crystal  space group  system  functional  remark  result  measured
Ni5Ca  P6/mmm  -  DFT (PBE)  -  elastic stiffness constant C13 82.29 GPa; elastic stiffness constant C33 263.6 GPa; elastic stiffness constant C44 67.58 GPa; largest local magnetic moment (spin contribution) 0.531 Bohr magnetons; polycrystalline Poisson's ratio ν (Hill average) 0.278; polycrystalline longitudinal elastic wave velocity vl 5.652 km/s  -
Janus SnSSe  P3m1  -  PBE+D3(BJ)  -  elastic stiffness constant C13 15.87 GPa; elastic stiffness constant C33 31.68 GPa; elastic stiffness constant C44 11.24 GPa; polycrystalline Poisson's ratio ν (Hill average) 0.247  -
Ba2Bi2Se5  P-3m1  -  rev-vdW-DF2  -  elastic stiffness constant C13 27.24 GPa; elastic stiffness constant C33 50.50 GPa; elastic stiffness constant C44 29.44 GPa; polycrystalline Poisson's ratio ν (Hill average) 0.263  -
InGa3Se4  P3m1  -  PBE+D3(BJ)  -  elastic stiffness constant C13 11.38 GPa; elastic stiffness constant C33 35.16 GPa; elastic stiffness constant C44 10.68 GPa  -
Sc2InAlN4  R-3m  -  DFT (PBEsol)  -  elastic stiffness constant C13 102.9 GPa; elastic stiffness constant C33 422.8 GPa; elastic stiffness constant C44 107.1 GPa; polycrystalline Poisson's ratio ν (Hill average) 0.257; polycrystalline longitudinal elastic wave velocity vl 8.280 km/s; isotropic aggregate VS 4.736 km/s  -
Zn4SSe2Te  P3m1  -  DFT (PBEsol)  -  elastic stiffness constant C13 36.21 GPa; elastic stiffness constant C33 122.1 GPa; elastic stiffness constant C44 22.61 GPa; polycrystalline Poisson's ratio ν (Hill average) 0.307; polycrystalline longitudinal elastic wave velocity vl 4.342 km/s; isotropic aggregate VS 2.292 km/s  -
molybdenum phosphide  P-6m2  -  DFT (PBE)  -  elastic stiffness constant C13 151.5 GPa; elastic stiffness constant C33 481.3 GPa; elastic stiffness constant C44 167.0 GPa; isotropically averaged Drude plasma energy 5.391 eV; ħω_p,ab 5.088 eV; c-axis Drude plasma frequency 5.951 eV  -
ScIn5N6  P31m  -  r2SCAN meta-GGA  -  elastic stiffness constant C13 98.79 GPa; elastic stiffness constant C33 212.4 GPa; elastic stiffness constant C44 50.59 GPa; polycrystalline Poisson's ratio ν (Hill average) 0.332; polycrystalline longitudinal elastic wave velocity vl 5.807 km/s; isotropic aggregate VS 2.910 km/s  -
TaLi2SbO6  R-3  -  DFT (PBE)  -  elastic stiffness constant C13 102.0 GPa; elastic stiffness constant C33 279.1 GPa; elastic stiffness constant C44 121.3 GPa; polycrystalline Poisson's ratio ν (Hill average) 0.219; polycrystalline longitudinal elastic wave velocity vl 6.732 km/s; isotropic aggregate VS 4.038 km/s  -
RuTa  P4/mmm  -  DFT (PBEsol)  -  elastic stiffness constant C13 217.6 GPa; elastic stiffness constant C33 367.5 GPa; elastic stiffness constant C44 69.16 GPa; polycrystalline Poisson's ratio ν (Hill average) 0.369; polycrystalline longitudinal elastic wave velocity vl 4.994 km/s; isotropic aggregate VS 2.272 km/s  -
NbMoN2  P-6m2  -  DFT (PBEsol)  -  elastic stiffness constant C13 217.2 GPa; elastic stiffness constant C33 754.4 GPa; elastic stiffness constant C44 166.5 GPa  -
Al2AsSb  R3m  -  DFT-LDA  -  elastic stiffness constant C13 34.10 GPa; elastic stiffness constant C33 127.0 GPa; elastic stiffness constant C44 30.94 GPa  -
lanthanum lutetium oxide  P3m1  -  DFT (PBEsol)  -  elastic stiffness constant C13 90.59 GPa; elastic stiffness constant C33 156.3 GPa; elastic stiffness constant C44 70.99 GPa; polycrystalline Poisson's ratio ν (Hill average) 0.390; polycrystalline longitudinal elastic wave velocity vl 4.609 km/s; isotropic aggregate VS 1.956 km/s  -
AlGaZnSe4  I-4  -  DFT-LDA  -  elastic stiffness constant C13 37.06 GPa; elastic stiffness constant C33 75.32 GPa; elastic stiffness constant C44 39.75 GPa; polycrystalline Poisson's ratio ν (Hill average) 0.249; polycrystalline longitudinal elastic wave velocity vl 4.162 km/s; isotropic aggregate VS 2.406 km/s  -
RbLiO  P63/mmc  -  optB88-vdW  -  elastic stiffness constant C13 18.45 GPa; elastic stiffness constant C33 93.99 GPa; elastic stiffness constant C44 25.36 GPa; polycrystalline Poisson's ratio ν (Hill average) 0.224; polycrystalline longitudinal elastic wave velocity vl 4.756 km/s; isotropic aggregate VS 2.838 km/s  -
Ga2PBr  R3m  -  DFT-LDA  -  elastic stiffness constant C13 11.19 GPa; elastic stiffness constant C33 35.99 GPa; elastic stiffness constant C44 5.62 GPa; polycrystalline Poisson's ratio ν (Hill average) 0.298  -
TiZrN2  P4/mmm  -  DFT (PBEsol)  -  elastic stiffness constant C13 110.8 GPa; elastic stiffness constant C33 613.2 GPa; elastic stiffness constant C44 138.4 GPa; polycrystalline Poisson's ratio ν (Hill average) 0.241; polycrystalline longitudinal elastic wave velocity vl 8.852 km/s; isotropic aggregate VS 5.174 km/s  -
In3GaSe3S  P3m1  -  r2SCAN+rVV10  -  elastic stiffness constant C13 12.25 GPa; elastic stiffness constant C33 32.94 GPa; elastic stiffness constant C44 9.56 GPa  -
YBi2O4Cl  P4/mmm  -  r2SCAN meta-GGA  -  elastic stiffness constant C13 31.64 GPa; elastic stiffness constant C33 90.95 GPa; elastic stiffness constant C44 23.35 GPa; polycrystalline Poisson's ratio ν (Hill average) 0.275; polycrystalline longitudinal elastic wave velocity vl 4.197 km/s; isotropic aggregate VS 2.337 km/s  -
Zn3HgTe4  P63mc  -  DFT (PBEsol)  -  elastic stiffness constant C13 27.60 GPa; elastic stiffness constant C33 92.88 GPa; elastic stiffness constant C44 17.17 GPa  -
Li6SbBi  R-3m  -  DFT (PBE)  -  elastic stiffness constant C13 0.32 GPa; elastic stiffness constant C33 90.60 GPa; elastic stiffness constant C44 21.05 GPa; polycrystalline Poisson's ratio ν (Hill average) 0.184; polycrystalline longitudinal elastic wave velocity vl 3.872 km/s; isotropic aggregate VS 2.409 km/s  -
germanium diselenide  P-3m1  -  DFT-LDA  -  elastic stiffness constant C13 29.65 GPa; elastic stiffness constant C33 24.01 GPa; elastic stiffness constant C44 10.45 GPa; polycrystalline Poisson's ratio ν (Hill average) 0.299  -
bct tin  I4/mmm  -  r2SCAN meta-GGA  -  elastic stiffness constant C13 48.26 GPa; elastic stiffness constant C33 79.83 GPa; elastic stiffness constant C44 6.45 GPa; polycrystalline Poisson's ratio ν (Hill average) 0.400; polycrystalline longitudinal elastic wave velocity vl 3.008 km/s; isotropic aggregate VS 1.227 km/s  Sn (I41/amd): Poisson's ratio 0.36, longitudinal speed of sound 3.32 km/s (293 K, isotropic solid), transverse speed of sound 1.67 km/s (298 K)
gallium nitride  P63/mmc  -  rev-vdW-DF2  -  elastic stiffness constant C13 0.10 GPa; elastic stiffness constant C33 18.36 GPa; elastic stiffness constant C44 -2.41 GPa  -
AgNa2KO2  I4mm  -  PBEsol+D4  -  elastic stiffness constant C13 35.36 GPa; elastic stiffness constant C33 61.82 GPa; elastic stiffness constant C44 0.42 GPa; polycrystalline Poisson's ratio ν (Hill average) 0.421  -
Mo3WSe2Te6  P-6m2  -  rev-vdW-DF2  -  elastic stiffness constant C13 11.72 GPa; elastic stiffness constant C33 47.74 GPa; elastic stiffness constant C44 18.79 GPa; polycrystalline Poisson's ratio ν (Hill average) 0.197  -
Cu3LiO2  R-3m  -  DFT (PBEsol)  -  elastic stiffness constant C13 83.72 GPa; elastic stiffness constant C33 112.8 GPa; elastic stiffness constant C44 9.54 GPa; polycrystalline Poisson's ratio ν (Hill average) 0.456; polycrystalline longitudinal elastic wave velocity vl 4.585 km/s; isotropic aggregate VS 1.299 km/s  -
NiAl  R-3m  started as C2/m  AM05  -  elastic stiffness constant C13 90.69 GPa; elastic stiffness constant C33 364.1 GPa; elastic stiffness constant C44 72.81 GPa; energy per atom referenced to the CuPt-type structure 1.10 meV per atom; polycrystalline Poisson's ratio ν (Hill average) 0.307; polycrystalline longitudinal elastic wave velocity vl 6.591 km/s  NiAl (CsCl type (B2), Pm-3m): Poisson's ratio 0.31
NbZrCN  P4/mmm  -  r2SCAN meta-GGA  -  elastic stiffness constant C13 129.9 GPa; elastic stiffness constant C33 522.5 GPa; elastic stiffness constant C44 147.2 GPa; polycrystalline Poisson's ratio ν (Hill average) 0.239; polycrystalline longitudinal elastic wave velocity vl 8.366 km/s; isotropic aggregate VS 4.896 km/s  -
Ga3PAs2  P3m1  on the lattice of In3PAs2  DFT (PBEsol)  doubtful  elastic stiffness constant C13 -2.65 GPa; elastic stiffness constant C33 67.29 GPa; elastic stiffness constant C44 28.52 GPa  -
Cu2NF  P-4m2  -  revPBE  -  elastic stiffness constant C13 70.00 GPa; elastic stiffness constant C33 216.4 GPa; elastic stiffness constant C44 2.65 GPa; polycrystalline Poisson's ratio ν (Hill average) 0.434  -
CdPbI4  P3m1  -  PBE+D3(BJ)  -  elastic stiffness constant C13 8.58 GPa; elastic stiffness constant C33 20.64 GPa; elastic stiffness constant C44 5.85 GPa; polycrystalline Poisson's ratio ν (Hill average) 0.295  -